First-principles data

rhombohedral CaBa2B6O12 [R-3, rhombohedral] was studied in r2SCAN+rVV10, where its net spin moment equals 0.00 Bohr magnetons per atom.
MOF-74(Zn) with 2 out of 6 Zn atoms replaced by Mn and F on the aromatic rings was studied in our DFT code (PBE-D4), where its magnitude of the PH3 adsorption energy equals 87.6 kJ/mol, its ρ equals 1.35 g/cm³, its D_i equals 11.3 Å and its D_f equals 10 Å.
cubic As2O3 (arsenious oxide) [I-43d, cubic] was studied in DFT-r2SCAN, where its ρ equals 4.05 g/cm³, its E_compound − E_competing phases equals 93 meV atom⁻¹ and its cohesion energy equals 4.02 eV atom⁻¹. When As2O3 (phase not stated) is measured, the density is 3.86 g/cm³ (printed as specific gravity) and the cohesive energy is 4.16 eV per atom (heats of formation).
tetragonal potassium lanthanum antimonide (KLa3Sb2) [P4/nmm, tetragonal] was studied in DFT-PBE, where its net spin moment equals 0.00 Bohr magnetons per atom.
ZnInF3 [Pm-3m] was studied in DFT-r2SCAN, where its net spin moment equals 0.00 Bohr magnetons per atom.
a rock-salt zirconium(III) nitride(100) slab was studied in DFT-r2SCAN, where its surface energy per unit area equals 1.59 J m-2.
Within DFT-r2SCAN, M'-type yttrium orthotantalate is found to have a self-trapping energy of the electron polaron of 0.50 eV, an electron polaron level below the CBM of 1.39 eV and a depth of the small electron polaron state localised on tantalum of 1.39 eV.
Within r2SCAN+rVV10, monoclinic Na3TaO4 (sodium orthotantalate) [C2/c, monoclinic] is found to have a ρ of 5.52 g/cm³, an E_compound − E_competing phases of -103 meV atom⁻¹ and a cohesion energy of 5.44 eV atom⁻¹.
Within DFT-r2SCAN, tetragonal Pr2O2Te (praseodymium oxytelluride) [I4/mmm, tetragonal] is found to have a volume per atom of 21.9 Å3/atom. When it is measured, the volume is 21.16 Å³/atom (diffraction).
Within DFT-r2SCAN, SrZnSi [P63/mmc] is found to have a min. plasma freq. over all directions of 0.94 eV, an intraband plasma frequency maximised over crystal directions of 2.06 eV, a root mean square Fermi velocity of 3.98 10⁵ m/s, a resistivity–mean free path product of 72.4 10⁻¹⁶ Ω m², a product of bulk resistivity and mean free path along the most favourable axis of 55.7 10⁻¹⁶ Ω m² and a resistivity–mean free path product along the least favorable axis of 179.2 10⁻¹⁶ Ω m².
Within RPBE, the (111) face of orthorhombic europium nickel carbide (EuNiC2) [Amm2, orthorhombic] is found to have a DFT-RPBE adsorption energy E_ads of N of -0.40 eV.
AlN, doped with 10^17.9 cm⁻³ Mg, grown at 650 °C with anion share 1 and 10^0 bar of hydrogen, annealed at 650 °C was studied in VASP (PBEsol with hybrid band edges) (remark: hydrogen from H2 or its compound with the anion, whichever gives it the lower chemical potential), where its acceptor binding energy equals 1.22 eV.
Within DFT-PBE, cubic intermetallic BaSn3 [Pm-3m, cubic] is found to have a formation energy of -0.39 eV atom⁻¹. Experimentally, BaSn3 (P63/mmc) has a formation enthalpy of -46.5 kcal/mol (298 K).
rhombohedral thulium scandium sulfide (TmScS3) [R-3, rhombohedral] was studied in DFT-r2SCAN, where its formation energy equals -2.27 eV atom⁻¹.
The (211) surface of Pd3Bi2S2 [I213] was studied in DFT-r2SCAN, where its surface energy per unit area equals 0.66 J m-2.
Within VASP (PBEsol with hybrid band edges), 10^16.5 cm⁻³ Na-doped CuI from growth at 250 °C and anion share 0.75 is found to have a log10 hole carrier concentration (cm-3) of 18.82, a log10 of the compensating charge density in e/cm³ of 17.1, a log₁₀(solubility/cm⁻³) of 16.31 and a μ − μ_sat of 0.0193 eV.